First-principles data

1. NaAu2 (Fd-3m), -1.5% biaxial strain in the (001) plane: PET-MAD-S 1.6 (machine-learned potential) volume per atom 20.1 Å³ per atom [expt.: unstrained NaAu2 (Fd-3m): volume 20.16 Å³/atom (diffraction)]
2. Hf₃P₂S₃ (P6̄2m), -4.5% biaxial strain in the (0001) plane, other dimensions held: PBE mean nearest-neighbor separation 2.478 Å, distance from hafnium to the closest atom in its first coordination shell 2.395 Å, maximum first-shell bond length around hafnium 2.726 Å
3. ZnLaPO (P4/nmm), -0.5% biaxial strain in the (100) plane: PBE volume per atom 18.2 Å³ per atom
4. HgCsAs₃O₆ (R3): PBE0@PBE computed direct gap Eg,dir 3.797 eV